Computed values

Q: What does r2SCAN give for LiGe<sub>2</sub>N<sub>3</sub> (110) [Cmc2<sub>1</sub>] (9.6 Å thin film)?
A: The surface formation energy is 1.52 J/m².

Task: estimate the PBEsol result for a Mn-for-Co substitution (MnCo) in cobalt nickel silicide CoNi<sub>2</sub>Si<sub>6</sub> [Immm] (substituted fraction x = 1/4).
Answer: substitution energy 0.70 eV

Q: What does r2SCAN give for a P-for-As substitution (PAs) in ThCr2Si2-type BaRu<sub>2</sub>As<sub>2</sub> [I4/mmm] (substituted fraction x = 1/10)?
A: The N(E) within ~0.4 eV of E<sub>F</sub> is 0.359 states/eV per atom.

Task: estimate the HSEsol result for the lead magnesium niobium oxide Pb<sub>3</sub>MgNb<sub>2</sub>O<sub>9</sub> [P-3m1] (remark: doubtful: the step to a band edge, which was taken from another method's bands, may not hold here).
Answer: calculated bandgap energy 3.80 eV
When Pb3MgNb2O9 (alloy, Pm-3m) is measured, the band gap is 3.41 eV (spectroscopic ellipsometry).

Task: estimate the LAK result for an isolated sheet of WSeS [P-3m1] (2 monolayers).
Answer: CBM depth below vacuum 4.23 eV

Q: What does HSEsol give for InGaPAs [P3m1]?
A: The calculated bandgap energy is 1.09 eV.

Q: What does HSE06 give for Ru<sub>2</sub>GeSi (001) [P2<sub>1</sub>] (4.8 Å thin film)?
A: The calculated bandgap energy is 0.00 eV.
In experiments on bulk RuSi0.5Ge0.5 (alloy, P213), the band gap is 0.2 eV (electrical transport).

Q: What does HSE03 give for Ge3Si7 [R3m]?
A: The calculated largest energy gap near the Fermi level is 0.783 eV and the calculated E<sub>LUMO</sub> − E<sub>HOMO</sub> is 0.783 eV.
As measured, Si0.7Ge0.3 (alloy, amorphous) has an optical gap of 1.5 eV (film, hydrogenated (a-SiGe:H), Tauc plot).